Crystal	Symmetry	System	Theory	Remark	Result	experiment
Pb6SeTe5	P2/m	sheared by +1.5% between the [100] and [001] axes	PBEsol	-	mean electron effective mass 0.12 m_e	-
AgLiF2	R-3m	ε = -3% along [1-100], all other strain components zero	MACE-MPA-0 (machine-learned potential)	-	energy relative to the unstrained cell 3.510 meV/atom; uniaxial stress, positive in tension -3.083 GPa	-
GeSc2Te4	I-4m2	-	MACE-MPA-0 (machine-learned potential)	-	lowest optical phonon at the zone centre (negative if imaginary) -43.00 cm⁻¹	-
β-ZnP2	-	-	PBE+D3	-	mean electron effective mass 0.29 m_e	-
sudovikovite (PtSe2)	-	-	r2SCAN+rVV10	-	density of states within about 0.2 eV of the Fermi level 0.137 states/eV per atom	-
Hf3ZrSe4Te4	-	sheet, +1.5% biaxial strain in its plane	HSE06	-	ionization energy 5.17 eV	-
ordered In1.5Al0.5O3	R3	-	LDA	doubtful	hole mass (harmonic mean over directions) 1.665 m_e	-
TaSi3C4	P3m1	-	GFN1-xTB (tight binding)	-	density of states within about 0.2 eV of the Fermi level 0.389 states/eV per atom	-
B2 ScMg	Pm-3m	-	PBEsol	-	density of states within about 0.2 eV of the Fermi level 1.226 states/eV per atom; mean Fermi velocity 3.219 10⁵ m/s	-
TiSSe	-	sheet, in-plane uniaxial ε = -1.2%, ⊥ shortest lattice translation	LDA+SOC	-	calculated band gap 0.00 eV	-
ordered GaTe0.5Se0.5	P-3m1	P-3m1 site ordering, fraction of unlike pairs = 15%	HSE06@PBE	-	calculated band gap 0.69 eV	GaTe0.5Se0.5 (alloy, monoclinic, C2/m): band gap = 1.8 eV (nanostructure, photoluminescence)
ZnPbSTe	P4/mmm	-	PBEsol	-	volume 24.8 Å³/atom	-